trigonal Hf1 N4 V1 Zr2 (P3m1, No. 156) was studied in DFT-HSE06, where its near-Fermi-level density of states (DOS, window half-width ≈ 0.2 eV) equals 0.369 states/eV per atom.
Within SCAN+rVV10, SnMoS4 (Cm) is found to have a ΔE_f of -0.41 eV atom⁻¹.
tetragonal ordered PtIn₀.₅Ga₀.₅ (P4/mmm, No. 123) was studied in HSE12s, where its mean atomic volume equals 16.2 Å^3/atom.
Within DFT-HSE06, monoclinic O5 Sc2 Sr2 (C2/m, No. 12) is found to have a wavenumber of the lowest-lying optical phonon at the Brillouin zone centre (negative if imaginary) of 104.8 cm-1.
orthorhombic Al3 B1 N1 P3 (Pmm2, No. 25) was studied in r2SCAN+D3(BJ), where its ΔE_f equals -0.51 eV atom⁻¹.
AsOF (Pna21) (+3% uniaxial strain along [001], other dimensions held) was studied in HSE06+D3(BJ) (remark: without LO-TO splitting), where its highest optical phonon frequency at Γ equals 840 cm-1.
rhombohedral As1 B1 In1 N1 (R3m, No. 160) ([11̄00]–[0001] shear strain: +4.5%) was studied in PET-OMat-S (machine-learned potential), where its strain energy equals 3.774 meV/atom and its shearing stress (τ) equals 1.863 GPa.
TlPbTeBr (R3m) was studied in vdW-DF-cx, where its ΔE_f equals -0.63 eV atom⁻¹.
monoclinic Ag1 Mg2 Si4 Sr2 Zn3 (Cm, No. 8) was studied in PET-MAD-S 1.6 (machine-learned potential), where its K_0 equals 59 GPa.
rhombohedral Rb4 Sb2 Zn1 (R3̄m, No. 166) was studied in DFT-r2SCAN, where its directionally averaged hole effective mass (harmonic mean) equals 1.981 m_e.
CsRbLiRhBr6 (P3m1) (+1.5% biaxial strain in the (11-20) plane) was studied in DFT-PBEsol, where its wavenumber of the lowest-lying optical phonon at the Brillouin zone centre (negative if imaginary) equals 32.91 cm-1, its mean electronic dielectric constant ε_∞ equals 3.712 and its long-wavelength index of refraction (isotropic average) equals 1.927.
orthorhombic Ca3 O1 Si1 (Imma, No. 74) was studied in N12-SX, where its theoretical lowest direct bandgap equals 0.469 eV. Measurements on it find a band gap of 0.87 eV (powder, diffuse reflectance).
Within MACE-MPA-0 (machine-learned potential), cubic Cu3 Ti1 (Pm3̄m, No. 221) is found to have a mean atomic volume of 13.3 Å^3/atom.
Within DFT-r2SCAN, cubic Mn1 O1 Zr3 (Pm3̄m, No. 221) is found to have a mean atomic volume of 17.6 Å^3/atom.
tetragonal As1 La1 Ta1 (P4/nmm, No. 129) was studied in DFT-r2SCAN, where its ΔE_f equals -0.84 eV atom⁻¹.
Within CHGNet 0.3.0 (machine-learned potential), SnCSi (Imm2) (+1.2% biaxial strain in the (001) plane) is found to have a wavenumber of the lowest-lying optical phonon at the Brillouin zone centre (negative if imaginary) of 75.54 cm-1.